rhombohedral AlGaMgO4 (space group #160) by DFT (PBEsol) -> minimum optical phonon frequency ω_min at the Γ point (imaginary modes negative) 129.5 cm^-1, direction-averaged optical dielectric constant 3.520, directionally averaged long-wavelength refractive index 1.876, refractive index difference n_e − n_o 0.002
orthorhombic Pt2PbSn (space group #43) by r2SCAN meta-GGA -> density of states within about 0.4 eV of the Fermi energy 0.407 states/eV per atom, VRH shear modulus G 39.39 GPa, Hill-averaged Young's modulus 106.8 GPa, Poisson's ratio (Voigt–Reuss–Hill average) 0.356, polycrystalline longitudinal sound velocity 3.555 km s⁻¹, polycrystalline transverse sound velocity 1.680 km s⁻¹
tetragonal Li3BiS4 (space group #139) by PET-MAD-S 1.6 (machine-learned potential) -> VRH shear modulus G 21.56 GPa, Hill-averaged Young's modulus 55.88 GPa, elastic stiffness c11 108.0 GPa, elastic stiffness c12 22.67 GPa, elastic stiffness c13 21.37 GPa, elastic stiffness c33 71.25 GPa
tetragonal K2LiScBr6 (space group #87) by HSE06 hybrid DFT -> energy at which optical absorption first reaches 10 per micrometre 4.654 eV, power reflection coefficient at 589 nm 8.973 %, index of refraction n for 589 nm light 1.855, imaginary part of the refractive index at 589 nm 0.000, index of refraction n for 193 nm light 1.668, imaginary part of the refractive index at 193 nm 0.517
L12-ordered Fe3Pt by v2-sregTM -> computed VBM–CBM gap 0.00 eV
tetragonal AgSc3As2Te2 (space group #115) by optPBE-vdW -> cell volume per atom 29.3 Å³ per atom
SnSi2O6 (space group C2) by GW (G₀W₀@PBE) -> computed VBM–CBM gap 6.09 eV
tetragonal MgRuNi2C (space group #123) by r2SCAN meta-GGA -> bulk elastic modulus 206 GPa
orthorhombic silicon carbide (space group #58) by HSE06 hybrid DFT -> cell volume per atom 10.7 Å³ per atom [experiment: SiC (R3m): volume 10.35 Å³/atom (diffraction)]
Mg4Rh2PtAu (space group R-3m) by PBEsol+DMFT -> largest screened d-shell local moment in the paramagnetic phase 0.017 Bohr magnetons, largest equal-time local magnetic moment of any d shell 0.958 Bohr magnetons, QP mass enhancement 1.040
Aurivillius-phase barium bismuth tantalate (space group #139) by r2SCAN meta-GGA -> ΔH_f -2.59 eV/atom
CdSnSeTe, two-dimensional (2D) nanosheet, biaxially strained in plane by -1% by r2SCAN meta-GGA -> minimum optical phonon frequency ω_min at the Γ point (imaginary modes negative) 18.70 cm^-1
cubic CoNi3S4 (space group #215) by PET-OMat-S (machine-learned potential) -> polycrystalline longitudinal sound velocity 3.855 km s⁻¹, polycrystalline transverse sound velocity 2.028 km s⁻¹, Debye temperature derived from elastic moduli 263.4 K
Pb3S2Te (space group C2/m), C2/m order by r²SCANh (remark: doubtful: it includes the strain energy of another functional's geometry) -> energy relative to the C2/c ordering -8.419 meV atom⁻¹
hexagonal CuGa2SiO6 (space group #187) by DFT-LDA -> density of states within about 0.2 eV of the Fermi energy 0.209 states/eV per atom
monoclinic CaMgV2O7 (space group #5) by DFT (PBEsol) (remark: without LO-TO splitting) -> maximum zone-center phonon frequency (no LO-TO splitting) 909 cm^-1